Calculated properties

1. CuAu-ordered AlGaN2, +3% axial strain in the [001] direction: LDA cell volume per atom 10.8 A^3/atom
2. tetragonal K2AgF4 (potassium tetrafluoroargentate(II)) (I4/mmm, #139), under biaxial strain of +0.75% in the (110) plane: r2SCAN cell volume per atom 17.5 A^3/atom [experiment: unstrained K2AgF4 (Cmce): volume = 17.95 Å³/atom (200 K, diffraction)]